| formula | symmetry | case | observed | theory | result |
|---|---|---|---|---|---|
| monoclinic CuHgAlBr₆ | C2 | - | - | r²SCAN+D4 | calculated band gap Eg 1.2 eV |
| Na2PtP | Cmcm | - | - | r²SCAN+rVV10 | net magnetic moment μ 0.0 Bohr magnetons per atom |
| cubic Cu₃S₂ | Pn3̄m | - | - | r2SCAN | crystal density 5.41 g/cm3; energy relative to the most stable decomposition products 74 meV per atom; cohesive energy per atom 3.71 eV atom⁻¹; D(EF) 0.66 per eV per atom |
| orthorhombic KTaB₂O₆ | Pmc2₁ | - | - | r2SCAN | net magnetic moment μ 0.0 Bohr magnetons per atom |
| rhombohedral Li₄SeBr₂ | R3m | - | - | r²SCAN+rVV10 | volume per atom 21 Å³/atom |
| cubic TlPaO₃ | Pm3̄m | - | - | r2SCAN | crystal density 9.57 g/cm3; energy relative to the most stable decomposition products -44 meV per atom; cohesive energy per atom 6.34 eV atom⁻¹ |
| SrMgSbH | P3m1 | - | - | r2SCAN | static k value 17 |
| tetragonal NaMg₄V₃O₁₂ | I4̄2d | temperature: 300 | - | r2SCAN | κL along the highest-κ direction at 300 K (r2SCAN, BTE) 5.37 W/mK; isotope-pure κph at T = 300 K, averaged over directions (BTE, r2SCAN) 4.83 W/mK; r2SCAN BTE 4ph share of heat-carrying phonon scattering at T = 300 K 5 %; mean free path above which phonons carry half of the heat at 300 K (Boltzmann transport, r²SCAN) 35.1 nm |
| AgCrSe2 | R3m | - | AgCrSe2 (R3m): smallest direct gap = 0.84 eV (film, 100 nm, optical absorption edge) | HSE06 | calculated minimum direct energy gap 1.93 eV |
| monoclinic CsPbAsO₄ | C2 | - | - | r2SCAN | volume per atom 24 Å³/atom |
| tetragonal Ti₃Fe₄Ru₂Si₃ | I4/mmm | temperature: 300 | - | Boltzmann equation in r²SCAN | average lattice thermal conductivity at 300 K from the Boltzmann transport equation with r2SCAN 31.77 W/mK |
| delafossite CuInO2 | R-3m | - | - | r2SCAN | enthalpy of formation -1.3 eV atom⁻¹ |